DFT results

crystal  space group  system  theory  remark  result  measured
monoclinic zirconium titanium nitride Zr₂Ti₃N₅  C2/m, monoclinic  3 GPa  PBEsol  -  density of states within about 0.2 eV of the Fermi level 0.393 states/eV per atom  -
orthorhombic cerium nickel silicide CeNi₄Si  Cmmm, orthorhombic  -  rSCAN  doubtful  density of states within about 0.2 eV of the Fermi level 0.964 states/eV per atom  -
rhombohedral GaAlNAs  R3m, rhombohedral  +1.5% isotropic strain within the (0001) plane  LDA (VWN)  -  density of states within about 0.2 eV of the Fermi level 0.131 states/eV per atom  -
RuIr2Si6  I4/mmm  -  RPBE  -  density of states within about 0.2 eV of the Fermi level 0.451 states/eV per atom  -
B2 NiAl  -  -  PBE  -  density of states within about 0.2 eV of the Fermi level 0.423 states/eV per atom; mean Fermi velocity 6.948 10⁵ m/s; shear modulus (Hill average) 72.20 GPa; Young's modulus (Hill average) 188.3 GPa; elastic constant C11 206.0 GPa; elastic constant C12 137.1 GPa  shear modulus 71.5 GPa (B2, 298 K), Young's modulus 193 GPa (polycrystal, 295 K), C11 199 GPa, C12 143.2 GPa (single crystal)
rhombohedral niobium vanadium carbide Nb₄VC₅  R3̄m, rhombohedral  +2% isotropic strain within the (112̄0) plane  PBEsol  -  density of states within about 0.2 eV of the Fermi level 0.431 states/eV per atom; energy relative to the unstrained cell 16.16 meV/atom; mean in-plane stress, positive in tension 11.97 GPa  -
monoclinic titanium platinum nickel silicide Ti₂PtNiSi₄  Pm, monoclinic  +0.5% isotropic strain within the (001) plane  LDA  -  density of states within about 0.2 eV of the Fermi level 0.317 states/eV per atom; energy relative to the unstrained cell 0.438 meV/atom; mean in-plane stress, positive in tension 1.101 GPa  -
monoclinic cobalt nickel iodide CoNiI₄  C2/m, monoclinic  +2% isotropic strain within the (100) plane  vdW-DF-C09  -  density of states within about 0.2 eV of the Fermi level 0.876 states/eV per atom; spin polarisation near the Fermi level 31.70 %; largest spin moment on one atom 1.154 μB  -
rhombohedral intermetallic PtCu₄Al₂  R3m, rhombohedral  -  TPSS  -  density of states within about 0.2 eV of the Fermi level 0.331 states/eV per atom  -
monoclinic intermetallic WMo₂  C2/m, monoclinic  +1.8% [010]/[001] shear strain  r2SCAN+D3(BJ)  -  density of states within about 0.2 eV of the Fermi level 0.490 states/eV per atom  -
YAl2Si2  P-3m1  -  r²SCAN  -  density of states within about 0.2 eV of the Fermi level 0.304 states/eV per atom  -
trigonal Nb₂S₃Se  P3m1, trigonal  -  LDA (VWN)  -  density of states within about 0.2 eV of the Fermi level 0.886 states/eV per atom  -
tetragonal gold indium selenide AuInSe₂  I4/mcm, tetragonal  -  RPBE  doubtful  density of states within about 0.2 eV of the Fermi level 0.171 states/eV per atom  -
cubic intermetallic LaAg  Pm3̄m, cubic  -  PBE  -  density of states within about 0.2 eV of the Fermi level 1.078 states/eV per atom; mean Fermi velocity 4.596 10⁵ m/s  -
cubic nickel antimonide Ni₃Sb  Pm3̄m, cubic  -  rSCAN  -  density of states within about 0.2 eV of the Fermi level 0.883 states/eV per atom; mean Fermi velocity 2.686 10⁵ m/s  -
hexagonal intermetallic CoCu  P6₃/mmc, hexagonal  +0.5% isotropic strain within the (0001) plane  PBEsol  -  density of states within about 0.2 eV of the Fermi level 0.968 states/eV per atom; mean Fermi velocity 3.229 10⁵ m/s; spin polarisation near the Fermi level -64.00 %; largest spin moment on one atom 1.562 μB; energy relative to the unstrained cell 0.549 meV/atom; mean in-plane stress, positive in tension 2.268 GPa  -
NbPtS4  C2/m  at 0.5 GPa  PBE+D3(BJ)  -  density of states within about 0.2 eV of the Fermi level 0.617 states/eV per atom  -
VTaC2  I41/amd  +2% uniaxial strain along [100], other dimensions held  PBEsol  -  density of states within about 0.2 eV of the Fermi level 0.514 states/eV per atom; energy relative to the unstrained cell 8.395 meV/atom; uniaxial stress, positive in tension 12.93 GPa  -
trigonal tantalum nitride Ta₂N  P3̄m1, trigonal  -  PBEsol  -  density of states within about 0.2 eV of the Fermi level 0.368 states/eV per atom; mean Fermi velocity 6.741 10⁵ m/s  -
tetragonal intermetallic Y₄Pd₄AlBi  P4/m, tetragonal  uniaxial [100] strain of -3%  PW91  -  density of states within about 0.2 eV of the Fermi level 0.580 states/eV per atom; uniaxial stress, positive in tension -2.579 GPa  -
monoclinic palladium platinum nickel silicide PdPt₂NiSi₄  Pm, monoclinic  4 GPa  PBEsol  -  density of states within about 0.2 eV of the Fermi level 0.261 states/eV per atom  -
Pb2FeNbO6  P4/mmm  -1.2% biaxial strain in the (001) plane  PBE  not the ground state  density of states within about 0.2 eV of the Fermi level 0.262 states/eV per atom; spin polarisation near the Fermi level -52.82 %; largest spin moment on one atom 3.391 μB; energy relative to the unstrained cell 3.657 meV/atom; mean in-plane stress, positive in tension -3.332 GPa  unstrained PbFe0.5Nb0.5O3 (alloy, rhombohedral perovskite, R3): ordered moment 0.8 μB (polycrystal, for Fe, 77 K, neutron diffraction)
hexagonal intermetallic RhCo₃  P6̄m2, hexagonal  -  PBE  -  density of states within about 0.2 eV of the Fermi level 1.022 states/eV per atom; mean Fermi velocity 3.185 10⁵ m/s; spin polarisation near the Fermi level -42.69 %; largest spin moment on one atom 1.824 μB; energy relative to the Cmmm structure -7.01 meV/atom  -
monoclinic Mo₂SbS₂  P2₁/m, monoclinic  -1% isotropic strain within the (001) plane  r²SCAN  -  density of states within about 0.2 eV of the Fermi level 0.307 states/eV per atom  -